Calculated properties

| Compound | Symmetry | Case | Functional | Volume [Å^3/atom] | measured |
|---|---|---|---|---|---|
| SrCaPtAu | C2 | - | r²SCAN+D3(BJ) | 25 | - |
| Sc4AlN5 | Immm | - | PET-OMAD-S (machine-learned potential) | 11 | - |
| BaNiO₃ (barium nickelate) | P6₃mc | ε_[1-100] = +0.8%, uniaxial | MACE-MPA-0 (machine-learned potential) | 14 | unstrained BaNiO3 (P63mc): volume 13.20 Å³/atom (diffraction) |
| Nb3Al3Si2C4 | P-3m1 | - | r²SCAN+SOC | 12 | - |
| PbHg₂ZnS₄ | I-42m | - | optB88-vdW | 26 | - |
| Sr₄SbBr₅ | C2/m | - | PBEsol | 37 | - |
| Ga₂Al₃As₃Sb₂ | Imm2 | - | r2SCAN | 25 | - |
| In₃Al₃Sb₂As₄ | P3m1 | biaxially strained by -1% in the (11-20) plane | HSE06 | 27 | - |
| rutile ruthenium(IV) oxide | - | - | r2SCAN | 10 | volume 10.45 Å³/atom (diffraction) |
| SiTe (silicon monotelluride) | Cmc2₁ | biaxially strained by -2% in the (010) plane | HSE06+D3(BJ) | 26 | - |
| AgKH₂ | R3m | - | PBEsol | 14 | - |
| WZ aluminum arsenide | - | under 2 GPa | PBEsol | 22 | AlAs (F-43m) at ambient pressure: volume 22.67 Å³/atom (diffraction) |
| GaAlBAs₃ | Imm2 | - | LAK | 20 | - |
| CaCdOSe | P6₃mc | - | MACE-MPA-0+D3(BJ) (machine-learned potential) | 21 | - |
| 3C-aluminum nitride | - | biaxially strained by +2% in the (001) plane | LDA | 10 | unstrained AlN (P63mc): volume 10.43 Å³/atom (diffraction) |
| PtAu₂Hg | Cmm2 | - | r²SCAN+D3(BJ) | 17 | - |
| Ge₃C | R3m | - | GFN1-xTB (tight binding) | 19 | - |
| WGe₂ (tungsten digermanide) | P6₂22 | - | LAK | 15 | - |
| Mo₂RuNi | P4/mmm | - | MACE-MPA-0 (machine-learned potential) | 14 | - |
| SrAgAl₆ | P4/mmm | - | PBEsol | 20 | - |
| BiTeCl (bismuth telluride chloride) | P6₃mc | - | rev-vdW-DF2 | 33 | - |
| Ti₃Sn | Pm-3m | - | HSE06 | 18 | - |
| In₂Al₃As₄Sb | R3m | - | PBEsol | 26 | - |
| YZnNS | R-3m | - | LDA | 16 | - |